C6H7NO3 (P21/m): theory against experiment

Volume
- calculated, MACE-MPA-0+D3(BJ) (machine-learned potential): 10.02 Å³/atom
- calculated, r2SCAN+D3(BJ): 9.049 Å³/atom
- calculated, r2SCAN+rVV10: 8.89 Å³/atom
- calculated, PET-OMAD-S+D3(BJ) (machine-learned potential): 8.954 Å³/atom
- calculated, rVV10: 9.05 Å³/atom
- calculated, HSE06+D3: 9.38 Å³/atom
- measured: 9.54 Å³/atom (200 K, diffraction)